First-principles data

Calculations on SrCa2NP (P4/mmm) with GGA-PBEsol yield a mean atomic volume of 22 Å3/atom. Calculations on ZrTe (P-6m2) with LAK yield a mean atomic volume of 25 Å3/atom. Experiment gives it a volume of 23.68 Å³/atom (diffraction). With GGA-PBEsol, we obtain for Ca2InGaN2 (P4mm) (at 9 GPa) a mean atomic volume of 15 Å3/atom. Calculations on KIrS2 (R-3m) with MS-B86bl yield a mean atomic volume of 24 Å3/atom. Calculations on wurtz-stannite Cu2S4SiZn (at 2.5 GPa) with GGA-PBEsol yield a mean atomic volume of 17 Å3/atom. Measurements on Cu2S4SiZn (Pmn21) at ambient pressure find a volume of 18.26 Å³/atom (296 K, diffraction). Calculations on ClK2O6Sc (Fm-3m, no. 225) with r²SCAN yield a mean atomic volume of 11 Å3/atom. With BEEF-vdW, we obtain for C2SiTi (P-4m2, no. 115) (at 6 GPa) a mean atomic volume of 12 Å3/atom. With GAM, we obtain for BaSrSb2O4Cl2 (Amm2) a mean atomic volume of 21 Å3/atom. Calculations on BiSSbTe2 (Cm, no. 8) with PET-OMAD-S+D3(BJ) (machine-learned potential) yield a mean atomic volume of 28 Å3/atom. With GGA-PBEsol, we obtain for Ca3Zn3BiP2H3 (R3) a mean atomic volume of 17 Å3/atom. With GGA-PBEsol, we obtain for IrMgNbRu (F-43m, no. 216) a mean atomic volume of 15 Å3/atom. Calculations on AsNO (P32) with r²SCAN yield a mean atomic volume of 13 Å3/atom. Calculations on CaH4O2Br2 (C2/m) with GGA-PBEsol yield a mean atomic volume of 19 Å3/atom. Calculations on KLaO2 (R-3m, no. 166) (at 5 GPa) with AM05 yield a mean atomic volume of 17 Å3/atom. In the lab, KLaO2 (R-3m) at ambient pressure shows a volume of 18.49 Å³/atom (diffraction). With rMS-RPBEl, we obtain for CK2N2 (C2/m, no. 12) a mean atomic volume of 20 Å3/atom. With Stillinger-Weber (force field), we obtain for ordered Cd0.25Hg0.75Se (I-42m, no. 121) a mean atomic volume of 28 Å3/atom.